Calculated properties

* trigonal TiSTe [P-3m1, trigonal], -3% equibiaxial strain in (0001): HSE06 calculated band gap 0.0 eV
* AuCu6Si [P-6m2]: AM05 calculated band gap 0.0 eV
* triclinic Al4GaP4N [P1, triclinic]: TPSSh calculated band gap 2.2 eV
* monoclinic Rb2K2CsF5 [C2/m, monoclinic]: revPBE0 calculated band gap 8.7 eV
* In3Ga3AlP7 [R3m]: HSE06 calculated band gap 1.7 eV
* Ag2BrI3 [Pm]: HSE06+D3(BJ) (remark: doubtful: it relaxed to a cell whose proportions differ from the given one's by over 8%) calculated band gap 0.0 eV
* HgSe [Pnma]: r2SCAN+rVV10 calculated band gap 0.4 eV [experiment: HgSe (F-43m): band gap = 0.0 eV (zero-gap material)]
* Pb3CGe2 [I-4m2]: HSE12s calculated band gap 0.0 eV
* monoclinic Cd2Li2Cs2Se3S [C2, monoclinic]: HISS+SOC calculated band gap 3.0 eV
* tetragonal Mg2BaSb2 [I4/mmm, tetragonal]: r2SCAN calculated band gap 0.7 eV
* cubic calcium difluoride [Fm-3m, cubic]: rMS-RPBEl calculated band gap 7.8 eV [experiment: optical gap = 11.11 eV (single crystal, synchrotron normal-incidence reflectance)]
* pyrite-type platinum diarsenide: HSE03 calculated band gap 0.5 eV [experiment: band gap = 0.8 eV (polycrystal, thermal gap, approximate, sintered sample, from 700-1000 K data, resistivity vs temperature)]
* trigonal Al3AgTi [P3m1, trigonal]: r2SCAN calculated band gap 0.0 eV
* rhombohedral AuCa2O2Br [R-3m, rhombohedral], -4.5% equibiaxial strain in (0001): AM05 calculated band gap 3.0 eV
* cubic VLiF6 [Fm-3m, cubic]: DD-PBE0 calculated band gap 8.0 eV
* SnSi3C6 [Cm], at 10 GPa: PBEsol calculated band gap 0.0 eV
* trigonal WPtSrO6 [P312, trigonal]: HSE06 calculated band gap 3.4 eV
* zircon-type yttrium orthoarsenate: DD-RSH-CAM calculated band gap 7.9 eV
* Na4CuI5 [Immm]: HSE06 calculated band gap 3.2 eV
* rhombohedral AlB6N4P3 [R3m, rhombohedral], (0001) biaxial strain, ε∥ = +3%, ε⊥ = 0: PBEsol (remark: doubtful: the gap is so narrow that the bands may be crossed or inverted) calculated band gap 0.0 eV
* orthorhombic NiMoAlTi [Cmm2, orthorhombic]: r2SCAN calculated band gap 0.0 eV
* hexagonal LaSr2Si6 [P6/mmm, hexagonal]: PBEsol calculated band gap 0.0 eV
* anticotunnite dilithium oxide, +1.6% [100] uniaxial strain, lateral dimensions fixed: LC-ωPBE calculated band gap 13.1 eV [experiment: unstrained Li2O (Fm-3m): band gap = 8.0 eV]
* triclinic Zn2GeSiSb3P [P1, triclinic], using the Zn2GeSiSb3As cell parameters: r2SCAN calculated band gap 0.4 eV
* trigonal PbP [P-3m1, trigonal]: HSE12 calculated band gap 0.0 eV
* cubic GaCo4Y [F-43m, cubic]: HSE06 calculated band gap 0.0 eV
* triclinic ZnMgSi2Sb3P [P1, triclinic]: DD-r2SCANH calculated band gap 1.3 eV
* monoclinic Al4InSb4As [Cm, monoclinic]: PBEsol calculated band gap 0.8 eV
* tetragonal PtHfO4 [I41md, tetragonal]: DD-RSH-CAM calculated band gap 3.6 eV
* monoclinic GaAlIn4N6 [Pm, monoclinic], uniaxial [100] strain of +2%: optB88-vdW calculated band gap 0.2 eV
* tetragonal Zr2TiMgC [P4/mmm, tetragonal]: SCAN calculated band gap 0.0 eV
* rhombohedral MoV2TaO6 [R3, rhombohedral]: PBEsol+SOC (remark: doubtful: the gap is so narrow that the bands may be crossed or inverted) calculated band gap 0.1 eV